formula; space group; case; theory; average volume per atom [Å^3/atom]; lab value
Hg₂SSeTeZn; P2₁; -; r2SCAN; 27.6; -
NiRh₂Zr; P4/mmm; -; PBEsol; 14.2; -
Al₃CoPt₂; P4/mmm; under uniaxial strain of -1.5% in the [110] direction; r2SCAN+SOC; 13.3; -
Mn₃Sc₂Sn; C2/m; -; PET-OMat-S (machine-learned potential); 16.9; -
BrCs₂I₅MnSr; I4mm; -; r2SCAN+rVV10; 42.8; -
O₄SnTi; I4̄m2; -; r2SCAN; 12.6; -
ZrOSe; P4/nmm; -; LDA; 14.2; -
BrHOSr; P6₃mc; -; LDA; 18.5; -
ordered Ba₀.₂₅Ca₀.₇₅S; Cmmm; -; vdW-DF2; 26.9; -
ordered Ga₀.₅Al₀.₅P₀.₂₅As₀.₇₅; Fmm2; (001)-plane biaxial strain: +0.75%; PET-OMat-S (machine-learned potential); 23.1; -
Cu2ZnSnS2Se2; C2; -; PBEsol; 21.0; -
Mo₃V₂; R3̄m; -; r2SCAN+D3(BJ)-ATM; 14.5; -
Ir₂MoZr₃; Cmmm; -; mBEEF; 17.5; -
CdPb₅S₅Se; P3m1; -; LDA; 24.1; -
Y2O2Se; P-3m1; +2.4% biaxial strain in the (0001) plane; LDA; 17.0; -
BaTiO₃ (barium titanate); C222₁; -; SevenNet-l3i5 (machine-learned potential); 13.8; BaTiO3 (R3m): volume = 12.84 Å³/atom (diffraction)